Simulation summary

formula; space group; system; measured; theory; remark; result
Sr2SnS4; Ama2; +1% uniaxial strain along [100]; -; PET-OMAD-S (machine-learned potential); -; "E_strained − E_unstrained 0.275 meV atom⁻¹; longitudinal stress in uniaxial tension (+) or compression (−) 0.345 GPa"
Mg3ZnSi2O8; R-3m; +0.8% biaxial strain in the (0001) plane; -; DFT-PBEsol; -; hole effective mass (harmonic mean over directions) 1.397 m_e
Fe4CdB4Pb; Cmmm, orthorhombic; at 8 GPa; -; DFT-PBE; -; magnetic moment 0.4 μ_B/atom
tellurium(IV) oxide; P4_32_12, tetragonal; -; volume = 14.66 Å³/atom (diffraction); DFT-PBEsol; -; mean atomic volume 14 Å3/atom
Fe4Zn13Si4; F-43m, cubic; -; -; DFT-PBE; -; calculated Eg sampled on the k-grid (possibly larger than the full-zone gap, set to 0 when less than 0.1 eV) 0.00 eV
low cristobalite (silicon(IV) oxide); -; -1.5% uniaxial strain along [001]; -; Tersoff (force field); -; "E_strained − E_unstrained 0.503 meV atom⁻¹; longitudinal stress in uniaxial tension (+) or compression (−) -0.697 GPa"
NaLiBi2O6; R32, rhombohedral; -; -; DFT-PBEsol; -; "ρ_calc 7.080 g/cm³; avg. NN distance rNN 2.083 Å; unit-cell edge length a 5.601 Å; length of lattice vector c 14.09 Å; mean Na-site bond distance (CN = 3) 2.187 Å"
WMoS4; -; atomically thin sheet, +4% biaxial strain in its plane; -; DFT-r2SCAN; -; electron affinity 4.9 eV
Sb2SeTe2; -; sheet, +0.5% biaxial strain in its plane; -; SevenNet-l3i5 (machine-learned potential); without LO-TO splitting; top zone-centre optical mode 173 cm^-1
LaNiGa2; Cmmm; at 12 GPa; -; DFT-PBEsol; -; calculated E_gap 0.0 eV
HfZrNbN3; P-3m1, trigonal; +2% uniaxial strain along [11-20], other dimensions held; -; DFT-PBE; -; "DOS within ~0.4 eV of EF 0.407 states/eV per atom; E_strained − E_unstrained 5.671 meV atom⁻¹; longitudinal stress in uniaxial tension (+) or compression (−) 8.038 GPa"
MnZn4S5; P3m1, trigonal; P3m1 order with 10% unlike pairs; -; PBE+U; doubtful: it includes the strain energy of another functional's geometry; E − E(P3m1 order, 20% unlike pairs) -0.195 meV atom⁻¹
Ir2Pt2GeSi3; Pm; +3% uniaxial strain along [100], other dimensions held; -; PET-OMAD-S (machine-learned potential); -; "E_strained − E_unstrained 13.69 meV atom⁻¹; longitudinal stress in uniaxial tension (+) or compression (−) 9.374 GPa"
Bi4S3Te3; R3m, rhombohedral; +0.5% biaxial strain in the (0001) plane; -; PBE+D3(BJ); -; mean atomic volume 29 Å3/atom
CeRu2Si2; I4/mmm, tetragonal; -1% uniaxial strain along [100]; unstrained CeRu2Si2 (I4/mmm): band gap = 0 eV (a metal, no gap); DFT-PBEsol; -; calculated E_gap 0.0 eV
WMoGeSi3; Amm2, orthorhombic; -0.75% uniaxial strain along [010]; -; DFT-PBE; doubtful; DOS within ~0.2 eV of EF 0.115 states/eV per atom